Simulation summary

ilmenite NiTiO₃ (space group R3̄), +4.5% uniaxial strain along [1-100] by HSE06 (remark: not the ground state; without LO-TO splitting) → top zone-centre optical mode 710 1/cm [experimental value: unstrained NiTiO3 (R-3): highest zone-centre phonon = 705 cm⁻¹ (powder, Raman spectroscopy)]
cubic Zr₃TaC (space group Pm3̄m), on the lattice of Ti3TaC by PBEsol (remark: without LO-TO splitting) → top zone-centre optical mode 734 1/cm
trigonal NbVW (space group P3̄m1) by SevenNet-0 (machine-learned potential) (remark: without LO-TO splitting) → top zone-centre optical mode 217 1/cm
cubic Fr₂BaSrF₆ (space group Fm3̄m) by PET-MAD-S 1.6 (machine-learned potential) (remark: without LO-TO splitting) → top zone-centre optical mode 417 1/cm
trigonal Ag₂SnSTe₂ (space group P3m1) by HSE06 (remark: without LO-TO splitting) → top zone-centre optical mode 216 1/cm
orthorhombic V₅Ni (space group Cmmm) by HSE06 (remark: without LO-TO splitting) → top zone-centre optical mode 311 1/cm
rhombohedral Bi₂Te₃ by r2SCAN+D3(BJ) (remark: without LO-TO splitting) → top zone-centre optical mode 146 1/cm [experimental value: highest zone-centre phonon = 134 cm⁻¹ (single crystal, 298 K, A1g Raman mode, bulk, Raman spectroscopy)]
CoPt8 (space group I4/mmm), at 5 GPa by r²SCAN (remark: without LO-TO splitting) → top zone-centre optical mode 197 1/cm
rhombohedral Ca₂Zn₃S₄Te (space group R3m) by PET-OMAD-S (machine-learned potential) (remark: without LO-TO splitting) → top zone-centre optical mode 359 1/cm
tetragonal PtZnSi₄N₄ (space group P4₂/mcm) by PBEsol (remark: without LO-TO splitting) → top zone-centre optical mode 1308 1/cm
monoclinic Ba₄P₂ClBr (space group P2/m) by r²SCAN (remark: without LO-TO splitting) → top zone-centre optical mode 235 1/cm
orthorhombic VMo (space group Cmmm) by r²SCAN (remark: without LO-TO splitting) → top zone-centre optical mode 278 1/cm
orthorhombic MgZn₃Se₃Te (space group Amm2), +3% biaxial strain in the (001) plane by r²SCAN (remark: without LO-TO splitting) → top zone-centre optical mode 274 1/cm
Ag2Ga2S3Te (space group C2) by HSE06 (remark: without LO-TO splitting) → top zone-centre optical mode 346 1/cm
ScIn6GaN8 (space group P3m1) by PBEsol (remark: without LO-TO splitting) → top zone-centre optical mode 656 1/cm
trigonal LaYO₃ (space group P3m1), -0.75% biaxial strain in the (0001) plane by r²SCAN (remark: without LO-TO splitting) → top zone-centre optical mode 492 1/cm
rhombohedral In₂PAs (space group R3̄m) by r²SCAN (remark: without LO-TO splitting) → top zone-centre optical mode 363 1/cm
Mg2Pb3S3Se2 (space group R-3m), +2% biaxial strain in the (10-10) plane, other dimensions held by HSE06 (remark: without LO-TO splitting) → top zone-centre optical mode 295 1/cm
hexagonal TaAs (space group P6̄2m) by HSE06 (remark: without LO-TO splitting) → top zone-centre optical mode 288 1/cm [experimental value: TaAs (non-centrosymmetric body-centred tetragonal, I41md): highest zone-centre phonon = 260.9 cm⁻¹ (single crystal, 300 K, polarized Raman scattering)]
rhombohedral InGa₃P₃Bi (space group R3m) by PBEsol (remark: without LO-TO splitting) → top zone-centre optical mode 370 1/cm
tetragonal MgCeSn (space group I4/mmm), +3% biaxial strain in the (100) plane, other dimensions held by PET-OMat-S (machine-learned potential) (remark: without LO-TO splitting) → top zone-centre optical mode 196 1/cm
trigonal Sn₃Ge₈Si (space group P3m1) by MACE-MPA-0 (machine-learned potential) (remark: without LO-TO splitting) → top zone-centre optical mode 314 1/cm
Ru3Sb2 (space group P-3m1) by HSE06 (remark: without LO-TO splitting) → top zone-centre optical mode 255 1/cm
ScCuIn (space group P63/mmc) by r²SCAN (remark: without LO-TO splitting) → top zone-centre optical mode 257 1/cm
rhombohedral Cd₃Mg₂Se₅ (space group R3m), +1.2% shear strain between [1-100] and [11-20] by PBEsol (remark: without LO-TO splitting) → top zone-centre optical mode 303 1/cm
SiO2 (space group C2), +1.5% uniaxial strain along [100] by r²SCAN (remark: without LO-TO splitting) → top zone-centre optical mode 1199 1/cm [experimental value: unstrained SiO2 (rutile (stishovite), P42/mnm): highest zone-centre phonon = 967 cm⁻¹ (Raman scattering)]
beta-Ti₃Au (space group Pm3̄n) by PET-OMAD-S (machine-learned potential) (remark: without LO-TO splitting) → top zone-centre optical mode 299 1/cm
orthorhombic Sc₂S₂Se (space group Immm) by PBEsol (remark: without LO-TO splitting) → top zone-centre optical mode 328 1/cm
cubic RhCu₂Al (space group F4̄3m) by PBEsol (remark: without LO-TO splitting) → top zone-centre optical mode 305 1/cm
cubic NiAlP (space group F4̄3m) by HSE06 (remark: without LO-TO splitting) → top zone-centre optical mode 316 1/cm
Ti2NiAu (space group P4mm) by PBEsol (remark: without LO-TO splitting) → top zone-centre optical mode 301 1/cm
orthorhombic In₃Ga₂AlP₆ (space group C222) by PET-OMAD-S (machine-learned potential) (remark: without LO-TO splitting) → top zone-centre optical mode 408 1/cm